DFT results

| Crystal | Symmetry | System | Functional | Remark | Result | observed |
|---|---|---|---|---|---|---|
| rhombohedral ordered Ga0.5Al0.5As0.5P0.5 | #160 | - | r2SCAN | - | mean atomic volume 21.6 Å^3/atom | - |
| bixbyite In2O3 | Ia-3 | - | HSE06 | - | computed Eg (direct) 2.63 eV; computed band gap in the presence of spin-orbit coupling 2.62 eV; theoretical density 7.07 g cm⁻³; energy above the convex hull of competing phases -533 meV atom⁻¹ | band gap 2.8 eV (cubic, direct), optical gap 3.71 eV (bixbyite), density 7.2 g/cm³ |
| Ba2ZnN2 | I4/mmm | - | PBEsol, on the structure from B3LYP | - | electronic part of the relative permittivity from the PBEsol functional 7.07 | - |
| Bi8Se3 | R-3m | - | optB86b-vdW | - | mean atomic volume 32.3 Å^3/atom | - |
| rhombohedral PbGeS2 | #160 | - | HSE06 | - | computed Eg (direct) 0.66 eV | - |
| tetragonal Li2PbGeS4 | #121 | - | r2SCAN | - | theoretical density 4.18 g cm⁻³; energy above the convex hull of competing phases -14 meV atom⁻¹; E_coh per atom 3.66 eV/atom | density 4.244 g/cm³ (tetragonal, 173 K, calculated from X-ray cell) |
| tetragonal Ti4Al5 | #139 | - | anisotropic Eliashberg theory in r2SCAN | - | superconducting transition temperature from anisotropic Eliashberg theory in r2SCAN, including any correction for spin-orbit coupling 3.0 K | - |
| orthorhombic ordered Ba0.5Sr0.5Y2O4 | #26 | - | r2SCAN | - | magnetic moment per atom 0.00 μB per atom | - |
| monoclinic Ge2SeS2 | #9 | - | HSE06, on the structure from r2SCAN+rVV10 | - | electronic contribution to the relative permittivity at the HSE06 level 5.81 | - |
| Sc2Fe3Ga | R-3m | - | r2SCAN | - | maximum on-site magnetic moment 2.47 Bohr magnetons; saturation magnetization 0.00 T; magnitude of the spin polarization at the Fermi level 0.00 %; energy change from FM to the most stable non-FM ordering -22 meV per magnetic atom | - |
| tetragonal NiBe2 | #139 | - | G0W0 from r2SCAN | - | G0W0 quasiparticle lifetime of electrons 2 eV above the Fermi level 6.2 fs; G₀W₀ IMFP for 2 eV electrons 6.0 nm; G₀W₀ IMFP for 5 eV electrons 2.1 nm; inelastic lifetime τ of 2 eV holes in the G0W0 approximation 5.1 fs; G0W0 hole inelastic mean free path at 2 eV 1.0 nm | - |
| tetragonal CaHgSi2P4(110) | #82 | - | r2SCAN | - | surface formation energy 0.63 J/m2 | - |
| Cu2GaBS4 | I-4 | (101) surface | r2SCAN | - | surface formation energy 0.49 J/m2 | - |
| monoclinic Sr2YAg5S6 | #12 | - | a photodiode's simulation (drift-diffusion, with HSE06's gap and AMSET on r2SCAN's bands) | - | PD bandwidth 2.17 GHz; bandwidth-efficiency product 2.17 GHz; saturation current density J_sat 187.0 A/cm²; quantum efficiency at a wavelength of 355 nm 100 % | - |
| monoclinic LiLa(CN2)2 | #11 | - | DD-r2SCANH with spin-orbit coupling | - | computed VBM–CBM gap 5.20 eV | - |
| tetragonal BaInAs(111) | #129 | - | r2SCAN+rVV10 | - | surface formation energy 0.52 J/m2 | - |
| monoclinic Ca2NdTaO6 | #4 | temperature: 300 | r2SCAN | - | highest principal lattice thermal conductivity (LTC) at 300 K from an r2SCAN phonon BTE calculation 2.23 W/m-K; isotopically pure average lattice thermal conductivity at 300 K (r2SCAN, BTE) 2.16 W/m-K; four-phonon contribution to the total scattering rate of heat-carrying phonons at 300 K (BTE, r2SCAN) 16.5 %; phonon mean free path at 50% cumulative lattice thermal conductivity at 300 K (BTE, r2SCAN) 29.8 nm; lattice thermal conductivity κa at 300 K from r2SCAN BTE calculations 2.09 W/m-K; b-axis κl at T = 300 K obtained by solving the BTE with the r²SCAN functional 2.23 W/m-K | - |
| monoclinic Sc3ZrO | #8 | - | r2SCAN | - | magnetic moment per atom 0.00 μB per atom | - |
| trigonal Ba3SrNb2O9 | #164 | - | r2SCAN | - | electronic part of the relative permittivity (εel) 4.23; min. optical phonon freq. (Γ point) -88 cm^-1; highest Γ-point phonon frequency including LO–TO splitting 829 cm^-1 | - |
| orthorhombic Zn2TaN3 | #36 | - | the Bethe-Salpeter equation for an X-ray absorption spectrum (on r2SCAN's bands) | at one of N's 2 sites | N K-edge XANES first-peak cross section (BSE) 1.99 Mb | - |
| rhombohedral Ca2AsI | #166 | - | HSE06 | - | computed Eg (direct) 2.56 eV | - |
| tetragonal Sc4CoPt(211) | #97 | - | r2SCAN | - | surface formation energy 1.40 J/m2 | - |
| tetragonal Hf3Sn(100) | #139 | - | r2SCAN | - | surface formation energy 1.70 J/m2 | - |
| orthorhombic La4As3S | #65 | - | r2SCAN | - | theoretical density 5.87 g cm⁻³; energy above the convex hull of competing phases 3 meV atom⁻¹; E_coh per atom 5.43 eV/atom; DOS(EF) 0.26 per eV per atom | - |
| rhombohedral ZnPdF6 | #148 | - | r2SCAN | - | mean atomic volume 12.1 Å^3/atom | volume 12.10 Å³/atom (diffraction) |
| tetragonal Tc2Si | #139 | - | r2SCAN | - | theoretical density 9.41 g cm⁻³; energy above the convex hull of competing phases -47 meV atom⁻¹; E_coh per atom 6.16 eV/atom; DOS(EF) 0.46 per eV per atom | - |
| monoclinic Ga4Se3S2 | #12 | - | r2SCAN+rVV10 | - | bulk elastic modulus 59 GPa | - |
| Fe4Zn5 | I4/mmm | - | r2SCAN | - | width of the hyperbolic energy window 0.00 eV; CIELAB chroma 6; CIE 1976 lightness (L*) 79; CIELAB a* 0.00; b* 6; minimum plasma energy over polarizations 6.31 eV | - |
| orthorhombic BaZn2O3 | #71 | - | r2SCANh | without LO-TO splitting | highest phonon wavenumber at q = 0 (without LO–TO splitting) 562 cm^-1 | - |
| triclinic LiV4O5F7 | #1 | - | Boltzmann equation in r2SCAN+U | without scattering by spins | κ_lat anisotropy ratio (max/min) at 300 K from BTE calculations using r2SCAN with a Hubbard U correction 1.32; lattice thermal conductivity along the least conductive direction at 300 K (BTE, r2SCAN+U) 3.79 W/m-K; κl,avg (300 K, phonon BTE, r2SCAN+U) 4.31 W/m-K; orientationally averaged lattice contribution to the thermal conductivity for a crystallite size of 50 nm at 300 K (DFT+U, r2SCAN functional) 3.0 W/m-K | - |
| Cu2ZnSiSe2S2 | Pc | temperature: 600, bands: hse06, carriers: holes, doping: 19 | phonons at Γ and the response to a field (r2SCAN) | - | relative permittivity εr (static, AMSET input) 9.4; effective POP energy 33 meV | - |
| Ag2HgSnSe2S2 | C2 | - | HSE06 | - | computed Eg (direct) 0.73 eV | - |